DFT results

Calculations on c-BN (under uniaxial strain of +3% in the [111] direction) with LDA yield a volume of 5.9 Å³/atom. Experiment gives unstrained BN (F-43m) a volume of 5.91 Å³/atom (diffraction).